DFT results

Calculations on K2AuBi (Cmcm) with HSE yield a computed least direct gap of 1.58 eV.

Calculations on RbAc₂CuSeS₃ (Cmcm, No. 63) with HSE yield a computed least direct gap of 2.45 eV.

In the lab, PO2 (orthorhombic) shows a density of 2.539 g/cm³ (293 K). Calculations on PO₂ (Pnma, No. 62) with HSE yield a computed least direct gap of 6.85 eV, a density of 2.67 g/cm³ and an energy above competing phases of 3 meV/atom.

With HSE06+D3, we obtain for WMo2Te6 (P-6m2) a computed least direct gap of 1.51 eV, a density of 8.84 g/cm³ and an energy above competing phases of 27 meV/atom.

Calculations on TlAlO₂ (Fd3̄m, No. 227) with HSE yield a computed least direct gap of 3.71 eV.

Calculations on KLaF4 (P-6) with HSE yield a computed least direct gap of 9.29 eV.

In experiments on GeAs (monoclinic layered, C2/m), the band gap is 0.8 eV (single crystal, 77 K, scanning tunnelling spectroscopy). With HSE, we obtain for GeAs (R3m, No. 160) a computed least direct gap of 0.91 eV.

With r²SCAN, we obtain for CsLa₃O₅ (R3m, No. 160) a computed least direct gap of 3.48 eV.